{"compound": "AlInO3", "space_group": "#12", "method": "SevenNet-l3i5 (machine-learned potential)", "volume [Å^3/atom]": 11.2}
{"compound": "Cu2Mg2SiGeO8", "space_group": "#44", "method": "GGA-PBEsol", "volume [Å^3/atom]": 9.8}
{"compound": "AuCuO2", "space_group": "#166", "system": "under an applied pressure of 8 GPa", "method": "GGA-PBE", "volume [Å^3/atom]": 11.6}
{"compound": "barium bismuth oxide (BaBiO3)", "space_group": "#221", "system": "input symmetry: R32, No. 155", "method": "MACE-MPA-0 (machine-learned potential)", "volume [Å^3/atom]": 17.3, "lab value": "BaBiO3 (C2/m): volume 16.42 Å³/atom (diffraction)"}
{"compound": "WAg", "space_group": "#221", "method": "SevenNet-l3i5 (machine-learned potential)", "volume [Å^3/atom]": 17.0}
{"compound": "alpha-quartz germanium(IV) oxide", "method": "MACE-MPA-0+D3(BJ) (machine-learned potential)", "volume [Å^3/atom]": 13.8, "lab value": "volume 13.54 Å³/atom (298 K, diffraction)"}
{"compound": "rutile TiO2", "space_group": "P42/mnm", "system": "+2.4% biaxial strain in the (001) plane", "method": "DFT-LDA", "volume [Å^3/atom]": 10.4, "lab value": "unstrained TiO2 (P42/mnm): volume 10.41 Å³/atom (diffraction)"}
{"compound": "InAlNSb", "space_group": "R3m", "method": "PET-OMat-S (machine-learned potential)", "volume [Å^3/atom]": 22.2}
{"compound": "cubic gallium monoarsenide", "method": "r2SCAN meta-GGA", "volume [Å^3/atom]": 22.7, "lab value": "volume 22.59 Å³/atom (diffraction)"}
{"compound": "Li2TaNbO6", "space_group": "R3", "system": "+1.5% biaxial strain in the (0001) plane", "method": "PET-OMat-S (machine-learned potential)", "volume [Å^3/atom]": 11.2}
{"compound": "alpha-SnO", "space_group": "P4/nmm", "method": "optB86b-vdW", "volume [Å^3/atom]": 17.7, "lab value": "volume 18.13 Å³/atom (296 K, diffraction)"}
{"compound": "cubic rubidium copper trifluoride", "method": "GGA-PBEsol", "volume [Å^3/atom]": 13.4}